Computed values

Calculations on a neutral native germanium interstitial in Sn3Ag4Ba2Ge (P-4m2) (30 atoms per supercell) with rev-vdW-DF2 yield a density of electronic states g(E) within roughly 0.4 eV on either side of the Fermi level of 0.428 states/eV per atom. Calculations on Sc6As3SeS2 (C2/m) with HSE06 hybrid DFT yield a density of electronic states g(E) within roughly 0.4 eV on either side of the Fermi level of 0.315 states/eV per atom. With HISS, we obtain for a 2D form of CoFCl an electron affinity (EA) of 3.67 eV. With r2SCAN meta-GGA, we obtain for the GdTe2(100) surface (P4/nmm) (4.4 Å thick layer) (remark: doubtful) a total magnetic moment per atom of 2.33 Bohr magnetons per atom. Calculations on Mg substituting for Co in Co3Si (P63/mmc) (1 in 18) with DFT (PBEsol) yield a substitutional energy of 1.09 eV. With BEEF-vdW, we obtain for the (101) surface of Au2Zn2In (I4/mmm) (10.7 Å film) (remark: doubtful: it includes the strain energy of another functional's geometry) an E_surf of 0.71 J/m^2. Calculations on AgRb2Cl7 (C2/m) with r2SCAN+rVV10 yield a conduction-band effective mass of 0.81 mₑ. In the lab, FeCo (Pm-3m) shows a saturation moment per atom of 2.42 μB (magnetization). Calculations on FeCo (Pm-3m) with TM yield a total magnetic moment per atom of 2.28 Bohr magnetons per atom. Calculations on YBaSe2F (P4/mmm) with r2SCAN meta-GGA yield a calculated largest energy gap near the Fermi level of 1.980 eV and a calculated HOMO-LUMO energy gap ΔEHL of 1.980 eV. With PET-OMAD-S (machine-learned potential), we obtain for a neutral native sulfur interstitial in Sn3TiS7Se (R3m) (pure-element reservoirs, 24-atom supercell) (remark: doubtful: the cell, or its vacuum, may be too small for this result) a defect formation enthalpy ΔHf of 0.71 eV. With v2-sregTM, we obtain for the AuNi2Pt3(110) surface (P4/mmm) (3.9 Å thick layer) an E_vac − EF of 5.46 eV. With r2SCAN meta-GGA, we obtain for Mo8VTi15Zr8 (I4mm) a lattice constant a of 9.122 Å and a cell length c of 13.81 Å. With rMS-RPBEl, we obtain for a thin film exposing the (001) face of InSe (≈9 Å thick, In → Pb substitution at the outermost In sites) a calculated band-gap energy of 0.00 eV. With r2SCAN-L, we obtain for PdZr2Hf (P4/mmm) a density of electronic states g(E) within roughly 0.4 eV on either side of the Fermi level of 0.960 states/eV per atom. With DFT (PBEsol), we obtain for Zr3NO (R-3) a lowest optical phonon frequency at Γ (imaginary shown as negative) of 138.5 1/cm. In the lab, undoped InCuS2 (chalcopyrite, I-42d) shows a band gap of 1.55 eV (single crystal, optical absorption). Calculations on bromine on the sulfur site in chalcopyrite InCuS2 (I-42d) (1/16 substitution) with HSE06 hybrid DFT yield a calculated largest energy gap near the Fermi level of 0.964 eV and a calculated HOMO-LUMO energy gap ΔEHL of 0.000 eV.